When monoclinic SnPbSi4Ge6 (space group Pm) ((010) plane strained biaxially by -3%) is calculated with PBE, the cell volume per atom is 23.8 Å³/atom.
We ran PBE+U on orthorhombic HoCrSi2O7 (space group Cmme) and found that its cell volume per atom is 10.8 Å³/atom.
When B3 BeS (-1% [001] uniaxial strain) is calculated with PBEsol+D3(BJ)-ATM, the cell volume per atom is 13.8 Å³/atom.
When diamond cubic Sn is calculated with PBEsol+D3(BJ), the cell volume per atom is 33.6 Å³/atom. When it is measured, the volume is 34.19 Å³/atom (diffraction).
When chalcopyrite MgSiP2 (space group I-42d) (-1.6% [001] uniaxial strain) is calculated with PBE, the cell volume per atom is 21.1 Å³/atom. Measurements on unstrained MgSiP2 (I-42d) find a volume of 20.65 Å³/atom (diffraction).
We ran GFN1-xTB (tight binding) on rock-salt VN (space group Fm-3m) and found that its cell volume per atom is 8.3 Å³/atom. In experiments on it, the volume is 8.77 Å³/atom (diffraction).
When tetragonal LiPN2 (space group I-42d) ((001) plane strained biaxially by -1.5%) is calculated with PET-MAD-S 1.6 (machine-learned potential), the cell volume per atom is 9.1 Å³/atom. In the lab, unstrained LiPN2 (I-42d) shows a volume of 9.31 Å³/atom (diffraction).
We ran LDA on cubic PbGe (space group F-43m) and found that its cell volume per atom is 31.2 Å³/atom.